Computed values

[DFT-PBE] SnSb [P4/mmm], (100) surface, 9.3 Å film: density of states within about 0.2 eV of the Fermi level = 0.565 states/eV per atom
[MACE-MPA-0 (machine-learned potential)] ScAl3O6 [No. 8]: volume = 9.9 Å³ per atom
[PET-MAD-S 1.6 (machine-learned potential)] WGeSi [No. 63]: lowest optical phonon at the zone centre (negative if imaginary) = 146.7 cm⁻¹
[PET-OMat-S (machine-learned potential)] ZrNi4As2 [P42/mnm], (001) surface, 5.6 Å film: surface energy = 1.61 J/m²
[rev-vdW-DF2] PbZrSe2S [No. 8]: theoretical band gap = 0.00 eV
[DFT-PBE] ZnGeN2 [P3m1], (11-20) surface, 4.8 Å film: ionization potential = 5.61 eV
[DFT-PBEsol] (1 1 0)-oriented CsKSe surface [No. 216], d_slab = 14.2 Å: electron affinity = 1.72 eV
[r2SCAN+rVV10] 2H-WS2 [No. 194]: volume = 18.1 Å³ per atom [measured: volume 17.68 Å³/atom (diffraction)]